1. SnHfO4 (space group F-43m): r2SCAN+D3(BJ)-ATM (remark: without LO-TO splitting) maximum zone-center phonon frequency (no LO-TO splitting) 978 cm-1
2. Ca2Mg4SbBi3 (space group P3m1): PET-OMAD-S (machine-learned potential) (remark: without LO-TO splitting) maximum zone-center phonon frequency (no LO-TO splitting) 237 cm-1
3. NiZnIn2 (space group P-3m1, #164): PBEsol (remark: without LO-TO splitting) maximum zone-center phonon frequency (no LO-TO splitting) 269 cm-1
4. C40 CrSi2, +3% uniaxial strain along [0001]: SevenNet-0 (machine-learned potential) (remark: without LO-TO splitting) maximum zone-center phonon frequency (no LO-TO splitting) 333 cm-1 [experiment: unstrained CrSi2 (P6422): highest zone-centre phonon 456 cm⁻¹ (single crystal, 295 K, circularly polarised Raman)]
5. Cs2NaAuCl6 (space group I4/mmm): MACE-MPA-0+D3(BJ) (machine-learned potential) (remark: without LO-TO splitting) maximum zone-center phonon frequency (no LO-TO splitting) 346 cm-1
6. Zn3S2Se (space group P3m1, #156), +2.4% biaxial strain in the (11-20) plane: PBE (remark: without LO-TO splitting) maximum zone-center phonon frequency (no LO-TO splitting) 301 cm-1
7. Ba2CuO2Br (space group R-3m, #166), on the lattice of Sr2CuO2Br: PBEsol (remark: without LO-TO splitting) maximum zone-center phonon frequency (no LO-TO splitting) 717 cm-1
8. HfNbC2 (space group P4/mmm, #123), +4.5% biaxial strain in the (001) plane, other dimensions held: PBEsol (remark: without LO-TO splitting) maximum zone-center phonon frequency (no LO-TO splitting) 620 cm-1
9. ZrSiO4 (space group F-43m, #216), -1.5% biaxial strain in the (110) plane, other dimensions held: PBEsol (remark: without LO-TO splitting) maximum zone-center phonon frequency (no LO-TO splitting) 1092 cm-1 [experiment: unstrained ZrSiO4 (zircon, tetragonal, I41/amd): highest zone-centre phonon 1008 cm⁻¹ (Raman spectroscopy)]
10. MgHgSe2 (space group P3m1, #156), -2.25% uniaxial strain along [1-100], other dimensions held: SevenNet-l3i5 (machine-learned potential) (remark: without LO-TO splitting) maximum zone-center phonon frequency (no LO-TO splitting) 261 cm-1
11. 6H-Ba4Ta2O9 (space group P63/m, #176), +1.2% biaxial strain in the (0001) plane: PET-OMAD-S (machine-learned potential) (remark: without LO-TO splitting) maximum zone-center phonon frequency (no LO-TO splitting) 768 cm-1
12. Pb3SnZr2O9 (space group Cmmm, #65): MACE-MPA-0 (machine-learned potential) (remark: without LO-TO splitting) maximum zone-center phonon frequency (no LO-TO splitting) 758 cm-1
13. CoRh (space group P3m1, #156): MACE-MPA-0 (machine-learned potential) (remark: without LO-TO splitting) maximum zone-center phonon frequency (no LO-TO splitting) 246 cm-1
14. Pt2SeTe, ultrathin sheet: PET-OMat-S (machine-learned potential) (remark: without LO-TO splitting) maximum zone-center phonon frequency (no LO-TO splitting) 186 cm-1
15. LiCoSc2 (space group Fm-3m, #225), on the lattice of LiRhSc2: r2SCAN (remark: doubtful: differences from other cells or methods may come from unequal k-meshes, smearings or other settings; without LO-TO splitting) maximum zone-center phonon frequency (no LO-TO splitting) 400 cm-1
16. LiGaO2 (space group P3m1): PBE (remark: without LO-TO splitting) maximum zone-center phonon frequency (no LO-TO splitting) 707 cm-1
17. Zr2SSe3 (space group P3m1, #156): GFN1-xTB (tight binding) (remark: doubtful: it relaxed to a cell whose proportions differ from the given one's by over 8%; without LO-TO splitting) maximum zone-center phonon frequency (no LO-TO splitting) 289 cm-1
18. LiPdGa2 (space group Fm-3m, #225), +2.4% biaxial strain in the (001) plane: r2SCAN (remark: without LO-TO splitting) maximum zone-center phonon frequency (no LO-TO splitting) 359 cm-1
19. alpha-MoSi2, -1.5% biaxial strain in the (110) plane: PBE (remark: without LO-TO splitting) maximum zone-center phonon frequency (no LO-TO splitting) 450 cm-1 [experiment: unstrained MoSi2 (I4/mmm): highest zone-centre phonon 440 cm⁻¹ (Raman scattering)]
20. PtS2 (space group P-3m1, #164), -0.5% uniaxial strain along [11-20]: PBE+D3(BJ) (remark: without LO-TO splitting) maximum zone-center phonon frequency (no LO-TO splitting) 331 cm-1 [experiment: PtS2 (P-3m1): highest zone-centre phonon 343 cm⁻¹ (film, Raman)]
21. Na3ZnYSe4 (space group P-43m, #215): PET-OMat-S (machine-learned potential) (remark: without LO-TO splitting) maximum zone-center phonon frequency (no LO-TO splitting) 251 cm-1
22. Zr2N2O (space group I4/mmm, #139), at 1.5 GPa: LDA (remark: without LO-TO splitting) maximum zone-center phonon frequency (no LO-TO splitting) 791 cm-1
23. Ga2AlP2Sb (space group P3m1, #156), on the lattice of Ga2AlAs2Sb: PBE (remark: without LO-TO splitting) maximum zone-center phonon frequency (no LO-TO splitting) 377 cm-1
24. Ca2LaFeO6 (space group R-3, #148): PET-OMat-S (machine-learned potential) (remark: without LO-TO splitting) maximum zone-center phonon frequency (no LO-TO splitting) 543 cm-1
25. cuprite (Cu2O), +2.4% biaxial strain in the (001) plane: rigid-ion Morse (force field) (remark: without LO-TO splitting) maximum zone-center phonon frequency (no LO-TO splitting) 728 cm-1 [experiment: unstrained Cu2O (Pn-3m): highest zone-centre phonon 79 meV (Γ4- (Γ15-) mode)]
26. NaCuH2S2 (space group Pccm, #49): PET-OMat-S (machine-learned potential) (remark: without LO-TO splitting) maximum zone-center phonon frequency (no LO-TO splitting) 2489 cm-1
27. LuTaO4 (space group P-4m2, #115): PBEsol (remark: without LO-TO splitting) maximum zone-center phonon frequency (no LO-TO splitting) 672 cm-1
28. In6P3As2Sb (space group P1, #1): MACE-MPA-0+D3(BJ) (machine-learned potential) (remark: without LO-TO splitting) maximum zone-center phonon frequency (no LO-TO splitting) 323 cm-1
29. GaAl4As4P (space group R3m): MACE-MPA-0 (machine-learned potential) (remark: without LO-TO splitting) maximum zone-center phonon frequency (no LO-TO splitting) 409 cm-1
30. wurtzite GaP (space group P63mc, #186): PBE+D4 (remark: without LO-TO splitting) maximum zone-center phonon frequency (no LO-TO splitting) 373 cm-1 [experiment: GaP (zincblende, F-43m): highest zone-centre phonon 365 cm⁻¹ (quoted experimental phonon frequency)]
31. Al2SeS (space group P-6m2, #187): PBE+D3(BJ) (remark: without LO-TO splitting) maximum zone-center phonon frequency (no LO-TO splitting) 483 cm-1
32. Hf2ZrSi3O12 (space group P1, #1): SevenNet-l3i5+D3(BJ) (machine-learned potential) (remark: without LO-TO splitting) maximum zone-center phonon frequency (no LO-TO splitting) 1052 cm-1